DFT results

crystal; space group; case; measured; method; remark; result
orthorhombic Zn₂Au₅PdCa₈; Fmm2; -; -; r²SCAN+rVV10; -; formation energy -0.7 eV/atom
tetragonal MoTiNb₂C₄; I4̄m2; (100) face, slab thickness = 11.0 Å; -; HISS; doubtful: it includes the strain energy of another functional's geometry; surface energy 1.6 J/m2
orthorhombic ZrUCsTe₅; Pmma; -; a = 6.31, b = 8.23, c = 10.54 Å (153 K, diffraction, on the paper's own axes); GGA-PBEsol; -; "lattice constant a 6.196 Å; lattice constant b 8.295 Å; lattice constant c 10.30 Å"
K4Ba4Hg4Bi3Sb; P-43m; -; -; r²SCAN+D3(BJ); doubtful: it includes the strain energy of another functional's geometry; formation energy -0.8 eV/atom
triclinic InSrBa₂; P1; Ca_Ba (11-fold site), site fraction 1/16; -; GGA-PBEsol; -; "lattice constant a 7.308 Å; lattice constant b 10.57 Å; lattice constant c 10.59 Å; mean distance from the doped site to its 11 nearest neighbours 3.903 Å; change in volume per atom -1.208 %"
monoclinic AlGa₂NAs₂; Cm; (010) face, slab thickness = 5.6 Å; -; GGA-PBEsol; -; electron affinity 4.6 eV
TaMoN; P4/nmm; Au substituting for Mo, 1 in 8; -; r²SCAN+SOC; -; substitution energy 2.2 eV
monoclinic Nb₄Se₃S₅; Cm; -; -; LDA; -; calculated band gap 0.0 eV